Simulation summary

Task: estimate the r²SCAN+D3(BJ)-ATM result for an ultrathin sheet of ordered Cd₀.₅Mg₀.₅Cl₂ in C2/m (5 layers thick).
Answer: effective mass of electrons 0.42 m_0

Task: estimate the GGA-PBEsol result for a (001) slab of cadmium(II) oxide (CdO) in Fm3̄m (film thickness 4.8 Å).
Answer: density of states within about 0.2 eV of the Fermi energy 0.075 states/eV per atom

Task: estimate the GGA-PBEsol result for a (001) slab of Y₂Al₃As₂ in C2/m (film thickness 14.0 Å).
Answer: surface energy γ 0.68 J/m²

Q: What does GGA-PBE give for CdZnO2 in P3m1?
A: The cell parameter a is 3.447 Å and the c-axis lattice parameter is 11.38 Å.

Task: estimate the RPBE result for a (112̄0) slab of CuPt-ordered GaAs₀.₅Sb₀.₅ in R3m (film thickness 8.3 Å).
Answer: ionisation energy 4.63 eV

Q: What does LDA give for an ultrathin sheet of alpha-germanium monoselenide in Pnma (number of layers: 1)?
A: The ionisation energy is 4.81 eV.
As measured, GeSe (orthorhombic layered, Pnma) has an ionisation energy of 5.48 eV (XPS).

Task: estimate the GGA-PBEsol result for ordered Ge₀.₃Si₀.₇ in Cm.
Answer: cell parameter a 6.750 Å, cell length b 3.899 Å and c-axis lattice parameter 16.04 Å

Q: What does PBE+D3 give for a (010) slab of InGa₂PSb₂ in Imm2 (film thickness 6.4 Å)?
A: The computed band gap is 0.00 eV.

Task: estimate the HSE result for Bi substituting for Se (next to 4 Zn) in Cd2Zn3Se3Te2 in Cm (1 in 9) (remark: doubtful: the step to a band edge, which was taken from another method's bands, may not hold here).
Answer: computed energy gap between occupied and unoccupied states 0.050 eV

Q: What does PW91 give for In2Al2P3As in Cm?
A: The effective mass of electrons is 0.10 m_0.

Task: estimate the LDA result for the (110) surface of SnPtS4 in Imma (10.2 Å film).
Answer: EA 5.47 eV

Task: estimate the GGA-PBE result for ordered Mg₀.₅Zn₀.₅ in C2/m.
Answer: density of states within about 0.2 eV of the Fermi energy 0.318 states/eV per atom and average Fermi velocity 11.05 10⁵ m/s

Task: estimate the PET-OMat-S (machine-learned potential) result for a (0001) slab of D024 TiNi₃ (film thickness 18.5 Å).
Answer: surface energy γ 2.07 J/m²

Task: estimate the HSE06@PBE result for a (101̄0) slab of lanthanum yttrium oxide (LaYO₃) in R32 (film thickness 5.2 Å).
Answer: computed band gap 3.70 eV

Task: estimate the r²SCAN result for ordered Sn₀.₅Ge₀.₅Te₀.₅Se₀.₅ in Cm.
Answer: cell volume per atom 28.4 A^3/atom

Task: estimate the GGA-PBEsol result for BeCdO₂ in Pmn2₁.
Answer: modulus of rigidity (Hill average) 63.15 GPa and E_Hill 165.3 GPa